First-principles data

At the r²SCAN+rVV10 level, a Ga2OCl4(1 0 -1) slab (#2) shows a surface energy of 0.19 J/m2. At the r²SCAN+rVV10 level, CdAs2 (cadmium diarsenide) (#33) shows a density of 5.37 g/cm³ and a cohesive energy of 2.59 eV/atom. Experimentally, CdAs2 (I4122) has a density of 5.8 g/cm³ (directly measured). At the r²SCAN level, Tc7C (#148) (spin-orbit: if heavy) shows a logarithmic mean energy of the phonons that couple in r2SCAN, with any correction for spin-orbit coupling of 16.9 meV, a London penetration depth without defects in r2SCAN, with any correction for spin-orbit coupling of 61 nm, a coherence length without defects in r2SCAN, with any correction for spin-orbit coupling of 8 nm, a spread of the superconducting gap over the Fermi surface in r2SCAN, with any correction for spin-orbit coupling of 16 % and a product of λ and the phonons' mean square energy in r2SCAN, with any correction for spin-orbit coupling of 635 meV². At the r²SCAN level, CsNaCaI3Br (#62) shows an electronic permittivity by r2SCAN of 3.08. According to r²SCAN, NaBi3 (#47) has a density of 8.49 g/cm³, an energy above competing phases of 55 meV/atom, a cohesive energy of 2.12 eV/atom and a states at Fermi level of 0.39 per eV per atom. According to r²SCAN, the (100) surface of Sr4Ta3VO12 (P4/mnc) has a surface energy of 1.15 J/m2. At the r²SCANh level, Nb2V4O9 (#165) shows a volume of 10.8 Å³/atom. According to HSE06, Ga2GeO5 (P-1) has a net moment of 0.00 μB/atom. According to r²SCAN, Na2HfF6 (sodium hexafluorohafnate) (#189) has a volume of 11.0 Å³/atom. At the r²SCAN, with HSE06's ε∞ level, LaGdO3 (lanthanum gadolinium oxide) (#33) shows a highest vibration at Γ, with the longitudinal shift of 593 cm⁻¹. According to r²SCAN+U, the (111) surface of Zn2Ni3O8 (P4332) (no spin) (remark: may be polar) has a surface energy of 1.63 J/m2. According to HSE06+D3, MoTe2 (molybdenum ditelluride) (#194) has a volume of 22.9 Å³/atom. In experiments on it, the volume is 24.96 Å³/atom (diffraction). According to r²SCAN, GaAlO3 (#62) has a shear modulus of 97 GPa and a Young's modulus of 249 GPa. At the r²SCAN level, Y4Be4Al3Si (#187) shows a calculated band gap of 0.00 eV. According to G₀W₀@r²SCAN, Ti6CoBi2 (#189) (start: r²SCAN) has a lifetime of electrons at 2 eV by G0W0 of 3.5 fs, an inelastic mean free path of electrons at 2 eV by G0W0 of 0.5 nm, a lifetime of holes at 2 eV by G0W0 of 4.2 fs, an inelastic mean free path of holes at 2 eV by G0W0 of 0.8 nm and an inelastic mean free path of electrons at 5 eV by G0W0 of 0.3 nm. According to r²SCAN, LiAlB4 (#191) has a spin polarisation of the current, negative for the minority spin of 0.00 %, a lowest plasma frequency of any direction of 5.65 eV, a highest plasma frequency of any direction of 7.05 eV, a resistivity times mean free path of 10.0 10⁻¹⁶ Ω m², a resistivity times mean free path, along the best axis of 8.6 10⁻¹⁶ Ω m² and a resistivity times mean free path, along the worst axis of 15.2 10⁻¹⁶ Ω m².